First-principles data

compound & symmetry & system & functional & remark & calculated smallest direct gap [eV] & observed \\
\hline
BaCaSb4O12 & P-31m, no. 162 & - & DFT (PBEsol) & - & 3.002 & - \\
3R-MoS2 & R3m, no. 160 & at 1 GPa & HSE06@PBE & - & 2.459 & - \\
SnGeSi4 & Imm2, no. 44 & - & WC & - & 0.265 & - \\
KLaHfTiO6 & F-43m, no. 216 & at 6 GPa & DFT (PBE) & - & 2.364 & - \\
In2AlP2As & Cm, no. 8 & +2% uniaxial strain along [010] & DFT (PBE) & - & 0.958 & - \\
C & Fd-3m, no. 227 & -2% biaxial strain in the (001) plane & PBE+D3 & - & 5.472 & unstrained C (diamond, Fd-3m): smallest direct gap = 7.3 eV \\
PbCdSSe & P63mc, no. 186 & - & rev-vdW-DF2 & - & 1.233 & - \\
InAl2P3 & P3m1, no. 156 & - & HSE06 hybrid DFT & - & 2.795 & - \\
Pt2SSe3 & - & sheet, -1% biaxial strain in its plane & GFN1-xTB (tight binding) & - & 1.242 & - \\
Cd3Zn3S4Se2 & P3m1, no. 156 & -1% biaxial strain in the (0001) plane & DFT (PBE) & - & 0.637 & - \\
rock-salt RbCl & - & at 0.5 GPa & PBE0 & - & 7.090 & RbCl (rocksalt, Fm-3m) at ambient pressure: band gap = 8.2 eV (80 K, direct, Γ15(3/2)-Γ1 interband threshold, optical absorption) \\
ZrO2 & P42/nmc, no. 137 & +3% biaxial strain in the (001) plane & DFT (PBE) & - & 3.560 & ZrO2 (tetragonal, P42/nmc): smallest direct gap = 5.87 eV (film, nanostructure, 5 nm layers in Al2O3 nanolaminate, Al2O3 absorption subtracted, optical transmission and reflection) \\
NaLi2S3 & Amm2, no. 38 & - & HSE06@PBE & - & 2.642 & - \\
ordered Al0.5Ga0.5Sb & P3m1, no. 156 & - & HSE06@PBE & - & 0.759 & - \\
SrCa3Zn2N4 & Amm2, no. 38 & +1.5% biaxial strain in the (001) plane & DFT-LDA & - & 0.887 & - \\
Zn6CN2Te & Pmn21, no. 31 & +1.2% biaxial strain in the (100) plane & DFT (PBE) & - & 0.656 & - \\
Bi2Te2S & R-3m, no. 166 & - & DFT-LDA & doubtful: the gap is so narrow that the bands may be crossed or inverted & 0.019 & band gap = 0.22 eV (polycrystal, from the Seebeck coefficient against temperature) \\
MgCdB4H16 & Cmm2, no. 35 & - & HSE06 hybrid DFT & - & 5.816 & - \\
Mg3SSeTe & P3m1, no. 156 & at 2 GPa & GW (G₀W₀@PBE) & - & 2.667 & - \\
ordered Cs0.5Na0.5Cl & R-3m, no. 166 & - & DFT (PBE) & - & 4.615 & - \\
LuTaO4 & P-4m2, no. 115 & at 15 GPa & HSE06@PBE & - & 5.125 & - \\
BaSrZrTiO6 & F-43m, no. 216 & - & HSE06 hybrid DFT & - & 3.888 & - \\
Sn2SO & - & ultrathin sheet, +1% biaxial strain in its plane & HSE06@PBE & - & 2.228 & - \\
CuI & - & ultrathin sheet, +3% uniaxial strain in its plane, at right angles to a shortest lattice vector, other dimensions held & GFN1-xTB (tight binding) & - & 5.212 & - \\
2H-WSe2 & P63/mmc & - & DFT-LDA & - & 1.621 & smallest direct gap = 1.78 eV (2H, single crystal, 117 K, A exciton series limit, n = 2 to 5, thickness above 200 nm, exciton absorption series) \\
TlAlF4 & I4/mcm & - & DFT-LDA & - & 4.087 & - \\
CdMg3S3Te & P3m1, no. 156 & +2% biaxial strain in the (0001) plane, other dimensions held & HSE06@PBE & - & 1.749 & - \\
Ga3PAs2 & Cm, no. 8 & -2% uniaxial strain along [010] & GLLB-SC & - & 1.115 & - \\
ScGa2AlO6 & Cm & - & GW (G₀W₀@PBEsol) & - & 5.266 & - \\
NaLaZr2O6 & Cmmm, no. 65 & - & revPBE & - & 3.046 & - \\
GeS & - & ultrathin sheet, +1.6% uniaxial strain in its plane, at right angles to a shortest lattice vector & WC & - & 1.487 & - \\
CaInAlO4 & R3m, no. 160 & - & mBJ & - & 4.464 & - \\